Simulation summary

crystal  symmetry  case  functional  result  experiment
alpha-Si3N4  P31c  +1.6% uniaxial strain along [0001]  PET-OMAD-S+D3(BJ) (machine-learned potential)  E<sub>strain</sub> 2.985 meV atom⁻¹; axial stress under uniaxial loading (tensile positive) 5.796 GPa  -
TlPbI<sub>3</sub> (thallium lead iodide)  Pm-3m, no. 221  -  MACE-MPA-0+D3(BJ) (machine-learned potential)  lowest optical phonon frequency at Γ (imaginary shown as negative) -35.33 cm⁻¹  -
AlTaO4  C2/m  -  PBE  CBM effective mass 1.27 m0  -
HfNbN<sub>2</sub> (hafnium niobium nitride)  C2/m, no. 12  -  PBE  density of electronic states g(E) within roughly 0.2 eV on either side of the Fermi level 0.344 states/eV per atom  -
BVO<sub>4</sub>  I-4, no. 82  [110] axis strained uniaxially by +0.8%  r2SCAN  CBM effective mass 2.66 m0  -
RhCo intermetallic  R-3m, no. 166  [1-100] axis strained uniaxially by +2%  CHGNet 0.3.0 (machine-learned potential)  E<sub>strain</sub> 2.295 meV atom⁻¹; axial stress under uniaxial loading (tensile positive) 2.737 GPa  -
ordered Hf<sub>0.25</sub>Zr<sub>0.75</sub>N  P4/mmm, no. 123  ε<sub>biax</sub> = +2.4% in the (001) plane, all other strains zero  PBE  avg. NN distance r<sub>NN</sub> 2.276 Å; smallest first-neighbour distance of hafnium 2.254 Å; longest center-to-vertex distance in the Hf coordination polyhedron 2.347 Å  -
cubic Laves phase Pd<sub>2</sub>Sr  -  -  PBE  volume per atom 20.8 Å^3/atom  volume 19.97 Å³/atom (diffraction)